Calculated properties

We ran GFN1-xTB (tight binding) on Si4GeSn3 (Cm) and found that its atomic volume is 25.4 Å3/atom.
We ran PW91 on LiNa2CuSe2 (P-6m2) and found that its atomic volume is 20.8 Å3/atom.
When AlYO3 (Imma) (under 9 GPa pressure) is calculated with LDA, the computed electronic band gap is 4.36 eV.
When 1T-PtSe2 (P-3m1) is calculated with optB88-vdW (remark: doubtful: it relaxed to a cell whose proportions differ from the given one's by over 8%), the second-order elastic constant C13 is 27.05 GPa, the second-order elastic constant C33 is 24.76 GPa and the second-order elastic constant C44 is 20.98 GPa. In the lab, PtSe2 (layered, P-3m1) shows a C33 of 31.8 GPa (film, low-frequency Raman and coherent phonon spectroscopy).
When Si8CGe7 (C2) (+1.5% biaxial strain in the (001) plane) is calculated with LDA (remark: doubtful: the gap is so narrow that the bands may be inverted), the direction-averaged hole mass mh (harmonic mean) is 0.189 m0.
When PdNi3 (Fm-3m) (under 8 GPa pressure) is calculated with PBE, the magnetization M is 0.51 μ_B/atom. Experimentally, Ni0.75Pd0.25 (alloy, Fm-3m) at ambient pressure has a saturation moment per atom of 0.59 μB.
We ran PBEsol on Sn3Cu2AuNi6 (Immm) (-1% (100) biaxial strain) and found that its a-axis lattice constant is 4.064 angstrom, its unit cell dimension b is 6.509 angstrom, its cell length c is 11.96 angstrom, its density is 10.83 g/cm3, its nearest-neighbor distance averaged over all atoms is 2.529 angstrom and its shortest Cu–neighbor distance in the first coordination shell is 2.527 angstrom.
We ran PBE on a 2D sheet of GaInSe2 and found that its average two-dimensional elastic modulus E2D is 53.58 N/m.
When Re2S3Se (P3m1) is calculated with PW91, the electronic DOS in a window of about ±0.2 eV centered on the Fermi energy is 0.768 states/eV per atom.
We ran PBE0 on columbite TiO2 and found that its computed electronic band gap is 4.87 eV. As measured, TiO2 (Pbcn) has a band gap of 3.18 eV (powder, nanostructure, valence-loss EELS and UV-VIS diffuse reflectance).
We ran revPBE on Ta2Zr2Si3Ge (Pm) (remark: doubtful: it includes the strain energy of another functional's geometry) and found that its ΔEf is -0.36 eV/atom.
When K3Cs3O2Br2 (Fmmm) is calculated with PBE, the density is 3.338 g/cm3, the nearest-neighbor distance averaged over all atoms is 2.983 angstrom, the a-axis lattice constant is 10.54 angstrom, the unit cell dimension b is 11.25 angstrom, the cell length c is 11.87 angstrom and the mean distance between the potassium site and the 2 closest atoms is 2.653 angstrom.
We ran r²SCAN+D3(BJ)-ATM on MoWSe4 (Pmmn) (remark: without LO-TO splitting) and found that its highest Γ-point phonon frequency is 343 cm-1.
When BiAgNH (R3m) is calculated with HSE06@PBE, the computed min. direct gap is 1.684 eV.
We ran revPBE on Mn3Ba2As2O2 (I-4m2) (-1% uniaxial strain parallel to [110]) and found that its electronic DOS in a window of about ±0.2 eV centered on the Fermi energy is 0.343 states/eV per atom and its maximum local spin moment is 4.022 Bohr magnetons.
When AlGaMg3O6 (R3m) (+0.5% uniaxial strain parallel to [0001]) is calculated with PBE, the average electron effective mass is 0.33 m0.